crystal; symmetry; case; observed; theory; remark; result
monoclinic Mg₂ZnO₃; C2/m; -; -; DFT (PBEsol); -; computed band gap 2.70 eV
orthorhombic AsCl₃; P2₁2₁2₁; -3% uniaxial strain along [001]; AsCl3 (P212121): a = 4.296 Å (221 K, X-ray diffraction, on the paper's own axes); r²SCAN+D3(BJ); -; "a-axis lattice constant 4.211 angstrom; length of lattice vector b 9.438 angstrom; unit-cell parameter c 10.98 angstrom; volumetric mass density 2.759 g/cm³; average distance from each atom to its closest neighbor 2.189 angstrom; minimum distance from Cl to its nearest neighbors 2.185 angstrom"
cubic FeRu; Pm3̄m; -; -; DFT (LDA); not the ground state; "DOS near EF (about ±0.2 eV) 1.250 states/eV per atom; ⟨vF⟩ 4.326 10⁵ m/s; DOS spin polarization near EF -31.50 %; maximum site-projected spin moment 2.157 μB"
orthorhombic InGa₆Sb₇; Imm2; +0.75% uniaxial strain along [010]; -; DFT (LDA); -; computed band gap 0.00 eV
ZB GaAs; -; +1.5% biaxial strain in the (001) plane; unstrained GaAs (cubic, F-43m): band gap = 1.35 eV; PBEsol0; -; computed lowest direct bandgap 1.474 eV
wurtzite-derived MgGeN₂; -; -1% biaxial strain in the (001) plane; -; r²SCAN+rVV10; -; average electron effective mass 0.27 m0
hexagonal Ge₃Si₃P₈; P6̄; -; -; PET-OMat-S (machine-learned potential); -; bulk modulus 59 GPa
MnP-type PdSi; -; +1.5% biaxial strain in the (001) plane, other dimensions held; -; PET-OMat-S (machine-learned potential); -; "strain energy 6.244 meV/atom; avg. in-plane stress (+ = tension) 4.315 GPa"
TaMoN; P4/nmm; -; a = 3.081, c = 7.8 Å (diffraction); DFT (PBEsol); -; "a-axis lattice constant 3.068 angstrom; unit-cell parameter c 7.753 angstrom; volumetric mass density 13.24 g/cm³; average distance from each atom to its closest neighbor 2.168 angstrom"
rhombohedral SnRuN₂; R3m; -; -; rev-vdW-DF2; -; ΔEf 0.36 eV per atom
monoclinic AgCrF₄; P2/c; -; -; PBE+U; -; ΔEf -2.43 eV per atom
cubic TbAs; Fm3̄m; +1% uniaxial strain along [110], other dimensions held; -; MACE-MPA-0 (machine-learned potential); -; "strain energy 1.070 meV/atom; applied uniaxial stress (σ > 0 for tension) 1.355 GPa"
monoclinic TiPdSi₂; P2₁/m; +1.2% biaxial strain in the (100) plane; -; PET-OMAD-S (machine-learned potential); -; "strain energy 0.989 meV/atom; avg. in-plane stress (+ = tension) 0.764 GPa"
trigonal Sn₂S₃Se; P3m1; -; -; PBE+D3(BJ); -; "volumetric mass density 5.154 g/cm³; average distance from each atom to its closest neighbor 2.664 angstrom; a-axis lattice constant 3.656 angstrom; unit-cell parameter c 11.48 angstrom; average of the 6 shortest interatomic distances from the Sn site 2.675 angstrom"
orthorhombic Al₄P₂AsSb; Pmm2; at 2 GPa; -; GFN1-xTB (tight binding); without LO-TO splitting; highest optical phonon frequency at Γ 434 1/cm
NiAs-type MnN; P63/mmc; -; -; PET-OMat-S (machine-learned potential); not the ground state; cell volume per atom 8.4 Å^3/atom